Li2AuAs (P6_3/mmc) | r2SCAN | average DOS within approximately ±0.2 eV of the Fermi level 0.064 states/eV per atom
Sr2Ti2SnO8 (C2/m) | r2SCAN (remark: doubtful) | effective mass of electrons 2.46 m_e
ordered Mg0.5Cd0.5SnP2 (I-4) | optB88-vdW | E_f -0.2 eV atom⁻¹
ordered Cd0.8Zn0.2S0.8Se0.2 (R3m) | r²SCAN+D3(BJ) | calculated lowest direct band-gap energy E_dir 1.551 eV
Ru2N (P6_3/mmc) | r2SCAN | cell volume per atom 11 Å³ per atom
HgSnBiSb (I2_12_12_1) | HSE06 | E_f 0.0 eV atom⁻¹
K4SeSO6 (P3m1) | r2SCAN | unit-cell parameter a 6.047 Å | unit cell dimension c 6.971 Å | theoretical density 2.734 g cm⁻³ | mean NN distance 2.023 Å | shortest O–neighbor distance in the first coordination shell 1.532 Å | maximum first-shell bond length around oxygen 1.691 Å
In2SnTeO8 (Cmmm) | MACE-MPA-0+D3(BJ) (machine-learned potential) | E_f -1.7 eV atom⁻¹
In4SeS3 (Cm) | SCAN+rVV10 (remark: doubtful: the cell isn't fully relaxed) | cell volume per atom 27 Å³ per atom
GaAl2P3 (P3m1), -3.6% biaxial strain in the (0001) plane | r2SCAN | cell volume per atom 19 Å³ per atom
Cs2K2Cu3Ag (Pmm2) | r2SCAN | cell volume per atom 37 Å³ per atom
Ba2CrTaSO5 (I4mm) | OFR2 (remark: not the ground state) | E_f -2.6 eV atom⁻¹
Fe7NiN2 (I4/mmm) | MS0 | net magnetic moment μ 1.9 Bohr magnetons per atom
tetragonal germanium disulfide (I-42d) | PBEsol | cell volume per atom 23 Å³ per atom; vs measured: volume = 22.88 Å³/atom (diffraction)
Sc6O (P-31m) | MACE-MPA-0 (machine-learned potential) | lowest q = 0 optical phonon frequency ν_opt (minus sign if imaginary) 143.8 cm-1
scheelite-type barium molybdate (I4_1/a), +1.5% biaxial strain in the (001) plane | PBEsol (remark: without LO-TO splitting) | top zone-centre optical mode 888 cm-1; vs measured: unstrained BaMoO4 (I41/a): highest zone-centre phonon = 892 cm⁻¹ (spontaneous Raman)
TiNi4Ga (F-43m) | r2SCAN | E_f -0.3 eV atom⁻¹
MgAgCuIn (F-43m) | HSE06 | calculated band gap 0.0 eV
BaBO3 (P1), at 4.5 GPa | PBEsol (remark: without LO-TO splitting) | top zone-centre optical mode 1411 cm-1
InAl5As6 (R3) | HSE06 | cell volume per atom 24 Å³ per atom
AuNiS2 (R-3m) | HSE06 | lowest q = 0 optical phonon frequency ν_opt (minus sign if imaginary) 84.23 cm-1
In2Al2N3Sb (Pmm2) | PET-OMAD-S (machine-learned potential) (remark: without LO-TO splitting) | top zone-centre optical mode 708 cm-1
4H-silicon carbide | HSE12s | calculated band gap 3.2 eV; vs measured: band gap = 3.27 eV (4H, indirect)
ZrHfRu (I4mm) | HSE06 | calculated band gap 0.0 eV
YCu4Al (F-43m) | PBEsol | isotropic Poisson ratio (VRH) 0.318 | polycrystalline longitudinal sound velocity 5.208 km/s | transverse acoustic velocity vT in polycrystalline form 2.693 km/s | θD from elastic constants 368.7 K
wurtzite-stannite copper zinc silicon sulfide, +0.75% biaxial strain in the (001) plane | r2SCAN | lowest q = 0 optical phonon frequency ν_opt (minus sign if imaginary) 65.39 cm-1 | ε∞ (isotropic average) 6.674 | directionally averaged long-wavelength refractive index 2.583
Rb2LiIrO6 (Fm-3m) | GW (G0W0@r²SCAN) | energy at which optical absorption first reaches 10 per micrometre 2.236 eV | reflectance (589 nm) 34.76 % | index of refraction n for 589 nm light 3.843 | k at 589 nm 0.325 | index of refraction n for 193 nm light 1.772 | k at 193 nm 0.005
MgSrCu2 (P6_3/mmc), on the lattice of MgLaCu2 | HSE06 | average DOS within approximately ±0.2 eV of the Fermi level 0.371 states/eV per atom
ordered Hf0.5Ti0.5GeO4 (I-4), at 2 GPa | PBEsol | εs 25
Ga4AlAsBi4 (R3m), on the lattice of Ga4AlAsSb4 | r2SCAN | average DOS within approximately ±0.2 eV of the Fermi level 0.049 states/eV per atom
YPd2CuGa2 (P-3m1) | WC (remark: doubtful: it includes the strain energy of another functional's geometry) | E_f -0.7 eV atom⁻¹
BaPtZnGa2 (I-4m2) | PET-MAD-S 1.6 (machine-learned potential) | E_f -0.6 eV atom⁻¹